First-principles data

At the GGA-PBEsol level, trigonal GeSiCSn [P3m1] ((0001) plane strained biaxially by -1%) shows a near-Fermi-level density of states (DOS, window half-width ≈ 0.2 eV) of 0.076 states/eV per atom, a total energy per atom referenced to zero strain of 2.942 meV atom⁻¹ and a half-trace of the in-plane stress tensor (compression negative) of -2.514 GPa.
At the DFT-LDA level, monoclinic HfVO<sub>4</sub> [Pc] (ferromagnetic) shows a near-Fermi-level density of states (DOS, window half-width ≈ 0.4 eV) of 0.387 states/eV per atom, a spin polarisation of the electronic states near the Fermi level of 88.40 % and a largest atomic spin magnetic moment of 0.956 μ_B.
At the GGA-PBE level, hexagonal HfCo<sub>3</sub>B<sub>4</sub> [P6<sub>3</sub>/m] shows a heat of formation of -0.48 eV per atom.
According to GGA-PBE, tetragonal NbRh [P4/mmm] has an average volume per atom of 15.9 Å^3/atom. When NbRh (P4/mmm) is measured, the volume is 15.38 Å³/atom (diffraction).